DFT results

NaScSi (P4/nmm) by r2SCAN => formation energy -0.3 eV/atom
ScIn2S4 (P1) by r2SCAN+rVV10 => formation energy -1.2 eV/atom
AgBiS2 (Pnma) by r2SCAN => formation energy -0.3 eV/atom [experiment: AgBiS2 (phase not stated): formation enthalpy = -118.6 kJ/mol (298 K, EMF)]
Mg2GaSbTe2 (P3m1) by r2SCAN+rVV10 => formation energy -0.7 eV/atom
Cd7In6Si4As16 (I-43m) by r2SCAN+rVV10 => formation energy -0.1 eV/atom
orthorhombic perovskite LaMnO3 by r2SCAN => formation energy -3.0 eV/atom [experiment: formation enthalpy = -1425 kJ/mol, or -2.954 eV/atom (298.15 K, experimental standard enthalpy)]
BaTiHO2 (P4/mmm) by r2SCAN => formation energy -2.4 eV/atom
Ti4OsIr6Al4 (P-43m) by r2SCAN => formation energy -1.0 eV/atom
LiYS2 (R-3m) by r2SCAN => formation energy -2.1 eV/atom
Cu2Ag2SnP10 (Cm) by HSE06 => formation energy -0.1 eV/atom
CaCuPt2O6 (Cmmm) by r2SCAN+U => formation energy -1.3 eV/atom
Na3Fe2RhAs3 (Pmmn) by r2SCAN => formation energy -0.4 eV/atom
CdHfF6 (Fm-3m) by r2SCAN => formation energy -3.5 eV/atom
TiVAlN (P63mc) by r2SCAN => formation energy -1.1 eV/atom
Sc4In2O9 (P-3c1) by r2SCAN => formation energy -3.1 eV/atom
(OF2)(SF6) (P2_1) by r2SCAN+rVV10 => formation energy -1.4 eV/atom
CaB2O4 (P6_3), no spin by r2SCAN => formation energy -2.9 eV/atom [experiment: CaB2O4 (orthorhombic, Pbcn): formation enthalpy = -2031 kJ/mol, or -3.007 eV/atom]
ZnAlSiN3 (Cm) by r2SCAN => formation energy -1.1 eV/atom
BaPbTe (P4/nmm) by r2SCAN+rVV10 => formation energy -1.3 eV/atom
PrY4PtAu4Ga30 (P4/m) by r2SCAN => formation energy -0.4 eV/atom
B33 ZrNi (Cmcm) by PBEsol => formation energy -0.5 eV/atom [experiment: formation enthalpy = -101 kJ/mol (give or take 0.016, by direct synthesis calorimetry)]
Ta3Au4Cd3 (P4/mmm) by PBEsol => formation energy -0.1 eV/atom
KInSb4 (Fdd2) by r2SCAN => formation energy -0.2 eV/atom
U2Mo2C3 (C2/m) by r2SCAN => formation energy -0.3 eV/atom